DFT results

BC8 carbon / SCC-DFTB (tight binding) / reciprocal of the direction-averaged inverse hole effective mass: 0.616 m0 [measured: C (diamond, Fd-3m): hole mass = 0.75 m_e (300 K, density-of-states)]
B1 indium nitride / GGA-PBEsol / K_0: 182 GPa [measured: bulk modulus = 170 GPa (rocksalt)]
orthorhombic perovskite strontium zirconate (space group No. 62) / PET-OMat-S (machine-learned potential) / average volume per atom: 14.2 Å³ per atom [measured: volume = 13.79 Å³/atom (diffraction)]
B1 lead sulfide, +3.6% uniaxial strain along [111], other dimensions held / GW (G₀W₀@PBE) / theoretical minimum direct energy gap: 0.898 eV [measured: unstrained PbS (rocksalt, Fm-3m): smallest direct gap = 0.41 eV (300 K, direct)]
CoFeNi₄Pt₂ (space group No. 47) / TPSS / average volume per atom: 12.0 Å³ per atom
platinum diselenide, two-dimensional structure / GGA-PBE / valence band maximum below the vacuum level: 5.73 eV
Co₅MnPd₂ (space group No. 156) / MACE-MPA-0 (machine-learned potential) / E_f: 0.09 eV/atom
Mg₂S₃SeZn₂ (space group No. 38) / GLLB-SC / average electron effective mass: 0.24 m0
Al8P7As (space group R3), on the lattice of Ga8P7As / GGA-PBEsol / theoretical minimum direct energy gap: 0.901 eV
Ga6P4SbAs (space group Pm) / PET-MAD-S 1.6+D3(BJ) (machine-learned potential) / softest optical mode frequency at q = 0 (negative if unstable): 53.23 cm^-1
YScGa4N6 (space group Cm), -0.8% biaxial strain in the (100) plane / B3LYP / theoretical E_gap: 4.38 eV
SiSn (space group No. 186) / PET-OMat-S (machine-learned potential) / K_0: 53 GPa
BrClTl₂ (space group No. 123) / GGA-PBE / lattice constant a: 3.975 angstrom / c-axis lattice parameter: 7.946 angstrom / D_calc: 6.931 g/cm³ / average nearest-neighbor distance ⟨d_NN⟩: 3.422 angstrom
BST50 (space group No. 123), -1.2% uniaxial strain along [100] / r²SCAN / theoretical minimum direct energy gap: 2.246 eV [measured: BaSrTi2O6 (alloy, Pm-3m): smallest direct gap = 3.96 eV (film, optical transmittance)]
BrINa₆O₂ (space group No. 123), +0.5% biaxial strain in the (100) plane / GGA-PBE / average volume per atom: 20.6 Å³ per atom
SnSi2O6 (space group C2) / r²SCAN / theoretical E_gap: 4.00 eV